Computed values

At the PBEsol level, manganese(II) telluride (P63/mmc) shows a lattice parameter along the a axis of 3.988 Å, a c-axis lattice parameter of 6.240 Å, a volumetric mass density of 7.053 g/cc and a mean distance to the closest neighbouring atom of 2.781 Å. In the lab, it shows a = 4.143 Å (α, NiAs type, 293 K) and a density of 6.062 g/cm³ (α, NiAs type, 298 K, X-ray unit cell volume).
At the PBEsol level, Pt5InP (P4/mmm) shows a lattice parameter along the a axis of 3.950 Å, a c-axis lattice parameter of 6.978 Å, a volumetric mass density of 17.10 g/cc, a mean distance to the closest neighbouring atom of 2.535 Å, a distance from indium to the closest atom in its first coordination shell of 2.793 Å and a longest In bond length in the first coordination shell of 2.862 Å. Measurements on it find a = 3.947, c = 6.974 Å (tetragonal 1-5-1 layered structure, 300 K, synchrotron powder XRD).